DFT results

## TaMoIr₂Co₄ (Amm2), Cr_Mo center, 1 out of 4
MACE-MPA-0 (machine-learned potential) results
substitution energy: 0.5 eV

## Ga₂AsSb(100) (Pmn2₁), 8.3 Å thin film
r2SCAN meta-GGA results
electron affinity: 3.9 eV

## B3N2As (I-4m2), (100) surface, 5.7 Å film
PBEsol+D3(BJ) results
remark: doubtful
work function: 4.1 eV

## ZnLaSn (I4/mmm)
SOGGA11 results
remark: doubtful
density of states within about 0.4 eV of the Fermi level: 0.515 states/eV per atom

## Ba4Ag2Ga (R-3m), neutral Ag-on-Ga antisite, 28-atom cell
r2SCAN meta-GGA results
mean outward shift of the defect site's first shell of neighbours: 0.043 Å
largest shift of a host atom: 0.061 Å

## BaLaTe₂ (R-3m), Se_Te center, 1 out of 14
DFT (PBEsol) results
remark: doubtful
density of states within about 0.4 eV of the Fermi level: 0.474 states/eV per atom

## vanadium tetraphosphide (VP₄), (001) surface slab, ca. 8 Å thick, outermost phosphorus exchanged for arsenic
r2SCAN meta-GGA results
work function: 5.1 eV

## Si₄C₃Ge(110) (Pmc2₁), 8.6 Å thin film
HSE12 results
remark: doubtful: it includes the strain energy of another functional's geometry
surface energy: 1.6 J/m2

## GdFe2B2 (I4/mmm), (100) surface, 3.6 Å film
PBEsol+SOC results
net moment: 2.1 μB/atom

## Y2Pd6Sb3 (P-62m)
DFT (PBEsol) results
density of states within about 0.4 eV of the Fermi level: 0.434 states/eV per atom
shear modulus (Hill average): 25.01 GPa
Young's modulus (Hill average): 69.79 GPa
elastic constant C11: 138.3 GPa
elastic constant C12: 107.8 GPa
elastic constant C13: 88.17 GPa

## Ti₂Co (I4/mcm)
r2SCAN+rVV10 results
volume: 15 Å³/atom
lab value: Ti2Co (Fd-3m): volume 12.70 Å³/atom (diffraction)

## TiTaPtAl₃ (Amm2)
DFT (PBEsol) results
remark: without LO-TO splitting
top optical phonon: 360 cm-1

## Al₂Te₂BrI (Cm), P_Te center (site 1 of 2), 1 out of 12
r2SCAN+D3(BJ) results
substitution energy: 1.7 eV

## Mo₄S₇Te (P3m1), Re_Mo center (site 4 of 4), 1 out of 12
r2SCAN+D3(BJ) results
lattice constant a: 3.201 Å
lattice constant c: 25.16 Å
mean distance from the doped site to its 6 nearest neighbours: 2.534 Å
change in volume per atom: -0.500 %

## ZrTi3Ta6Si8 (P1)
MACE-MPA-0 (machine-learned potential) results
bulk modulus: 190 GPa

## NbW₂Mo₄ (Fmmm)
PET-OMat-S (machine-learned potential) results
shear modulus (Hill average): 107.6 GPa
Young's modulus (Hill average): 282.2 GPa
Poisson's ratio (Hill average): 0.311
longitudinal speed of sound in a polycrystal: 5.641 km/s
transverse speed of sound in a polycrystal: 2.952 km/s
elastic Debye temperature: 388.3 K

## NbRh (P4/mmm), W_Nb center, 12.5% W doping
TM results
density of states within about 0.4 eV of the Fermi level: 0.779 states/eV per atom

## ZnSiO3 (R3m), (11-20) surface, 6.3 Å film
r2SCAN meta-GGA results
mean distance to the nearest neighbour: 1.730 Å
distance between the film's outermost nuclei: 4.958 Å
shortest distance between two atoms: 1.623 Å

## CdHg4SeS4 (P1)
Stillinger-Weber (force field) results
volume: 26 Å³/atom

## SnGe₃O₄ (P1)
r2SCAN+rVV10 results
energy of mixing from GeO and SnO in the Pca21 structure: -8.817 meV/atom

## SrWGaO₅(110) (C2/c), 10.3 Å thin film
HISS results
remark: doubtful
computed band gap: 0.3 eV

## ScAlTiO₅ (Cmc2₁), Cl_O center (site 1 of 5), 1 out of 30
DD-RSH-CAM results
computed gap between filled and empty levels: 4.063 eV
net spin moment of the cell: 1 μB
largest spin moment on one atom: 0.759 μB

## ZnCN2 (I-42d), (110) surface, 15.5 Å film
HISS results
computed smallest direct gap: 5.452 eV

## La5Ag2Sn (I4/mcm), neutral Sn vacancy, 32-atom cell
HSEsol results
density of states within about 0.4 eV of the Fermi level: 0.961 states/eV per atom